Simulation summary

Task: estimate the rSCAN result for AgNiLa2 (P4/mmm).
Answer: calculated energy band gap 0.00 eV

Q: What does HISS+SOC give for BiAu2In (P1)?
A: The calculated energy band gap is 0.00 eV.

Q: What does HISS give for La3CuGe3 (Imm2) (-3% biaxial strain in the (001) plane, other dimensions held)?
A: The calculated energy band gap is 0.00 eV.

Task: estimate the DD-r2SCANH result for ZnMgSe2 (R3m) (P = 1.5 GPa).
Answer: calculated energy band gap 3.37 eV

Q: What does HSE06 give for ZnPt2Mo (P4/mmm)?
A: The calculated energy band gap is 0.00 eV.

Q: What does HSE06 give for GeSi3 (R-3) (+1% uniaxial deformation along [0001]) (remark: doubtful)?
A: The calculated energy band gap is 0.22 eV.

Task: estimate the HSE06 result for PdHf (P2_1/m).
Answer: calculated energy band gap 0.00 eV

Task: estimate the HSE06 result for Ru2NiAl3 (P-3m1) (at 7.5 GPa).
Answer: calculated energy band gap 0.00 eV

Q: What does HSE06 give for MgInI2Cl (P4/mmm)?
A: The calculated energy band gap is 2.90 eV.

Q: What does LDA give for AlGa3N4 (P3m1) ((0001)-plane biaxial strain: +2.4%, cell clamped out of plane)?
A: The calculated energy band gap is 2.22 eV.
Experiment gives AlGa3N4 (alloy, P63mc) a band gap of 3.95 eV (film, 106 nm, 300 K, spectroscopic ellipsometry).

Q: What does r2SCAN give for SrLiAs (P4/nmm)?
A: The calculated energy band gap is 1.20 eV.

Task: estimate the HSE06 result for NaBaZr2O6 (P4/mmm).
Answer: calculated energy band gap 0.00 eV

Q: What does GW (G0W0@LDA) give for Ca2RbCsAsSb (P4mm)?
A: The calculated energy band gap is 2.09 eV.

Task: estimate the HSE06 result for Co2BaF6 (P-31m) (+0.8% uniaxial deformation along [11-20]).
Answer: calculated energy band gap 5.08 eV

Q: What does SOGGA give for AlGaInBN4 (I-4)?
A: The calculated energy band gap is 1.84 eV.

Q: What does rMGGAC give for Bi2S2Se (R-3m) (+1.6% uniaxial deformation along [1-100])?
A: The calculated energy band gap is 1.40 eV.

Q: What does HSE06 give for SnKSb (P3m1)?
A: The calculated energy band gap is 0.65 eV.
Experimentally, SnKSb (P63mc) has an optical gap of 0.54 eV (from a Tauc plot for an indirect gap, at an unstated temperature, by diffuse reflectance).

Task: estimate the HSE06 result for ZnNi2CaSr (Imm2).
Answer: calculated energy band gap 0.00 eV

Task: estimate the AM05 result for Ir2TaV5 (P-4m2).
Answer: calculated energy band gap 0.00 eV

Task: estimate the r2SCAN50 result for Mg4SiGeO8 (P3m1).
Answer: calculated energy band gap 9.44 eV

Q: What does HSE06 give for Ga3NP2 (C222)?
A: The calculated energy band gap is 0.93 eV.

Q: What does PBEsol+SOC give for MnTe (Cmc21) (+2.4% uniaxial strain along [100], other dimensions held)?
A: The calculated energy band gap is 1.12 eV.
In experiments on unstrained MnTe (P63/mmc), the band gap is 1.3 eV (approximate).

Q: What does vdW-DF give for NaGeCl3 (R3c)?
A: The calculated energy band gap is 3.24 eV.

Task: estimate the TPSS result for PtSi2 (Pnnm).
Answer: calculated energy band gap 0.00 eV